Simulation summary

At the DFT-r2SCAN level, Ca2Pt3O8 (space group R-3m) shows a r2SCAN-BTE phonon thermal conductivity at 300 K, maximised over all directions of 32.26 W/mK.
According to DFT-r2SCAN, CdTe (cadmium(II) telluride) (temperature: 300) has a r2SCAN-BTE phonon thermal conductivity at 300 K, maximised over all directions of 6.14 W/mK, an isotopically pure average lattice thermal conductivity at 300 K (r2SCAN, BTE) of 6.27 W/mK, a four-phonon scattering fraction for heat-carrying modes at 300 K from the Boltzmann transport equation with r2SCAN of 29.7 %, a mean free path above which phonons carry half of the heat at 300 K (Boltzmann transport, r²SCAN) of 185.2 nm, an a-axis lattice thermal conductivity at 300 K (r2SCAN, phonon BTE) of 6.14 W/mK and a lattice thermal conductivity along the b axis at 300 K (BTE, r2SCAN) of 6.14 W/mK. In the lab, it shows a thermal conductivity of 7.5 W/(m K) (300 K).
At the r2SCAN+rVV10 level, monoclinic Cd2Ge2AsP3 (space group C2, monoclinic) shows a r2SCAN-BTE phonon thermal conductivity at 300 K, maximised over all directions of 10.91 W/mK and a κL enhancement of the isotopically pure crystal over natural abundance at 300 K in r2SCAN with van der Waals interactions of 2.47 %.
At the DFT-r2SCAN level, Sc2GeTe4 (space group C2/m) (temperature: 300) shows a r2SCAN-BTE phonon thermal conductivity at 300 K, maximised over all directions of 1.27 W/mK, an isotopically pure average lattice thermal conductivity at 300 K (r2SCAN, BTE) of 0.97 W/mK, a four-phonon scattering fraction for heat-carrying modes at 300 K from the Boltzmann transport equation with r2SCAN of 20.2 %, a mean free path above which phonons carry half of the heat at 300 K (Boltzmann transport, r²SCAN) of 10.7 nm, an a-axis lattice thermal conductivity at 300 K (r2SCAN, phonon BTE) of 0.70 W/mK and a lattice thermal conductivity along the b axis at 300 K (BTE, r2SCAN) of 1.27 W/mK.
According to DFT-r2SCAN, orthorhombic LuBiS3 (lutetium bismuth sulfide) (space group Pnma, orthorhombic) (temperature: 300) has a r2SCAN-BTE phonon thermal conductivity at 300 K, maximised over all directions of 2.50 W/mK, an isotopically pure average lattice thermal conductivity at 300 K (r2SCAN, BTE) of 1.59 W/mK, a four-phonon scattering fraction for heat-carrying modes at 300 K from the Boltzmann transport equation with r2SCAN of 8.8 %, a mean free path above which phonons carry half of the heat at 300 K (Boltzmann transport, r²SCAN) of 12.1 nm, an a-axis lattice thermal conductivity at 300 K (r2SCAN, phonon BTE) of 0.89 W/mK and a lattice thermal conductivity along the b axis at 300 K (BTE, r2SCAN) of 2.50 W/mK.
According to DFT-r2SCAN, ZrSnO4 (space group P2/c) (temperature: 300, grain: 20) has a r2SCAN-BTE phonon thermal conductivity at 300 K, maximised over all directions of 14.24 W/mK, an isotopically pure average lattice thermal conductivity at 300 K (r2SCAN, BTE) of 12.72 W/mK, a four-phonon scattering fraction for heat-carrying modes at 300 K from the Boltzmann transport equation with r2SCAN of 3.0 %, a mean free path above which phonons carry half of the heat at 300 K (Boltzmann transport, r²SCAN) of 49.3 nm, an a-axis lattice thermal conductivity at 300 K (r2SCAN, phonon BTE) of 14.13 W/mK and a lattice thermal conductivity along the b axis at 300 K (BTE, r2SCAN) of 10.31 W/mK.
According to DFT-r2SCAN, orthorhombic ZnBeO2 (zinc beryllium oxide) (space group Pna21, orthorhombic) (temperature: 300) has a r2SCAN-BTE phonon thermal conductivity at 300 K, maximised over all directions of 24.08 W/mK, an isotopically pure average lattice thermal conductivity at 300 K (r2SCAN, BTE) of 24.06 W/mK, a four-phonon scattering fraction for heat-carrying modes at 300 K from the Boltzmann transport equation with r2SCAN of 4.0 %, a mean free path above which phonons carry half of the heat at 300 K (Boltzmann transport, r²SCAN) of 201.9 nm, an a-axis lattice thermal conductivity at 300 K (r2SCAN, phonon BTE) of 20.73 W/mK and a lattice thermal conductivity along the b axis at 300 K (BTE, r2SCAN) of 23.94 W/mK.
At the r2SCAN+rVV10 level, zircon-type yttrium vanadate shows a r2SCAN-BTE phonon thermal conductivity at 300 K, maximised over all directions of 10.78 W/mK.